DFT results

Task: estimate the DFT (PBE) result for P substituting for Si (site 4 of 5) in SiC (space group P3m1) (20% P).
Answer: lattice parameter along the a axis 3.098 Å, c-axis lattice parameter 12.46 Å, mean dopant–neighbour distance over the 4 closest atoms 1.854 Å and relative variation of the volume per atom -1.398 %

Q: What does PW91 give for Mg2SnGeO4 (space group Pm) (remark: doubtful: it includes the strain energy of another functional's geometry)?
A: The mixing enthalpy with respect to P21/m MgSnO2 and P21/m MgGeO2 is 13.35 meV/atom.

Task: estimate the DFT (LDA) result for InSb (remark: doubtful).
Answer: Hill shear modulus 13.80 GPa, Hill-averaged Young's modulus 37.68 GPa, single-crystal elastic constant C11 61.14 GPa, single-crystal elastic constant C12 39.11 GPa, single-crystal elastic constant C44 16.05 GPa and VRH Poisson's ratio 0.365
Experiment gives InSb (F-43m) a shear modulus of 22.1 GPa (isotropic average of measured elastic constants), a Young's modulus of 61.9 GPa (zincblende, isotropic polycrystal average), a C11 of 67 GPa (single crystal, 298 K), a C12 of 36.7 GPa (single crystal, 298 K, adiabatic), a C44 of 31.1 GPa (cubic) and a Poisson's ratio of 0.298 (isotropic average of measured elastic constants).

Q: What does DFT (PBEsol) give for Zr substituting for Sc (site 2 of 2) in LaSc2BiO6 (space group R3) (x_Zr = 12.5%)?
A: The total spin magnetic moment of the cell is 0.999 μB and the largest local spin magnetic moment μ_spin is 0.366 μB.